First-principles data

Zr5Pb3 (P63/mcm), (10-10) surface
functional: r2SCAN meta-GGA
work function: 4.2 eV

Pt₈Sc (I4/mmm, No. 139)
functional: r2SCAN+rVV10
share of the equilibrium shape on {001}: 2.5 %

Pr₇P₅Te (Cmcm, No. 63)
functional: r2SCAN meta-GGA
energy of formation: -1.7 eV/atom

InRhAu₂ (P4mm, No. 99)
functional: r2SCAN meta-GGA
density: 14.70 g/cm³
energy above competing phases: 106 meV/atom
cohesive energy: 3.82 eV/atom
states at Fermi level: 0.35 per eV per atom

(102)-oriented BeMgTe₂ surface (I-42d, No. 122)
functional: r2SCAN meta-GGA
remark: on (102), next to Be and Te
barrier to splitting adsorbed H2 in r2SCAN: 1.31 eV
barrier to splitting gaseous H2 in r2SCAN: 1.199 eV
energy of H2's fragments side by side in r2SCAN: 1.18 eV
transition-state energy for splitting H2 in r2SCAN: 1.20 eV

bismuthinite (bismuth trisulfide) (Pnma, No. 62), (100) surface plane
functional: band alignment in G0W0 (on r2SCAN's bands)
ionisation energy by G0W0 at the most stable face: 6.35 eV
electron affinity by G0W0: 4.38 eV

Cr2SiO4 (Fddd)
functional: r2SCAN meta-GGA
density: 4.27 g/cm³
energy above competing phases: 113 meV/atom
cohesive energy: 5.63 eV/atom

YPd5Sn (Pnma)
functional: r2SCAN+rVV10
density: 9.98 g/cm³
energy above competing phases: 115 meV/atom
cohesive energy: 4.92 eV/atom
states at Fermi level: 0.47 per eV per atom

(230)-oriented Al₂MgSiN₄ surface (Pmn2₁, No. 31)
functional: r2SCAN+rVV10
surface energy: 2.4 J/m2

germanium monotelluride (Cmcm, No. 63)
functional: r2SCAN+D4
shear modulus: 15 GPa
Young's modulus: 38 GPa
experiment: GeTe (R3m): shear modulus = 20 GPa (resonant ultrasound spectroscopy at room temperature), Young's modulus = 50.9 GPa (resonant ultrasound spectroscopy at room temperature)

(010)-oriented CuCaGe₂O₆ surface (C2/c, No. 15)
functional: r2SCAN meta-GGA
surface energy: 0.8 J/m2

orthorhombic strontium plumbate (Pnma, No. 62)
functional: r2SCAN+rVV10
density: 7.77 g/cm³
energy above competing phases: -34 meV/atom
cohesive energy: 4.69 eV/atom
experiment: density = 7.828 g/cm³ (perovskite, from unit-cell volume)

(110)-oriented TaAg₃Te₄ surface (P-43m, No. 215)
functional: r2SCAN meta-GGA
surface energy: 0.4 J/m2

Gd5Si2BO13 (Pm)
functional: r2SCAN meta-GGA
volume: 12 Å³/atom

Ca3Se2Cl2 (R-3m)
functional: an estimate of Ce³⁺'s light (PBEsol ΔSCF and a learned potential's force constants)
estimated Stokes shift of Ce³⁺: 0.19 eV
estimated width of each of Ce³⁺'s two emission bands at 300 K: 166 meV

(2-1-11)-oriented Ti₆N surface (P-31m, No. 162)
functional: r2SCAN meta-GGA
remark: on (2−1−11), next to Ti
energy of H2's fragments side by side in r2SCAN: -2.68 eV